Computed values

compound, space group, case, experiment, functional, remark, mean atomic volume [Å3/atom]
NiSi, "Fm-3m, cubic", -, NiSi (Pnma): volume 12.10 Å³/atom (diffraction), PET-OMat-S (machine-learned potential), -, 13.3
VB, "Fm-3m, cubic", [110] axis strained uniaxially by -1.5%, unstrained VB (Cmcm): volume 9.43 Å³/atom (diffraction), DFT-LDA, -, 9.3
LiBO2, P21/c, -1.5% uniaxial strain along [001], unstrained LiBO2 (P21/c): volume 9.26 Å³/atom (diffraction), SevenNet-l3i5 (machine-learned potential), doubtful: it relaxed to a cell whose proportions differ from the given one's by over 8%, 9.9
ordered Ge₀.₃₇₅Si₀.₆₂₅, "R3m, rhombohedral", -, -, PET-OMAD-S (machine-learned potential), -, 20.9
BAlAsSb, "Pmm2, orthorhombic", -, -, DFT (PBE), -, 21.2
K₅NBr₂, "P4/mmm, tetragonal", 2 GPa, -, DFT (PBE), -, 30.5
NbW₂SiGe₅, "Cm, monoclinic", -, -, PET-MAD-S 1.6 (machine-learned potential), -, 15.1
CoAgCu₂Al₆, "P3m1, trigonal", -, -, PET-OMAD-S (machine-learned potential), -, 14.8
InGaSb2, Ima2, -, -, PBEsol+D3, -, 31.5
ordered Hg₀.₅Zn₀.₅S₀.₅Se₀.₅, "Pmm2, orthorhombic", -, -, SevenNet-0 (machine-learned potential), -, 25.3
VPtNi, "Imm2, orthorhombic", -, -, DFT (PBE), -, 13.1
ZnS, P63/mmc, -, "ZnS (8-layer polytype, P63mc): volume 19.71 Å³/atom (diffraction)", PET-OMat-S (machine-learned potential), -, 25.6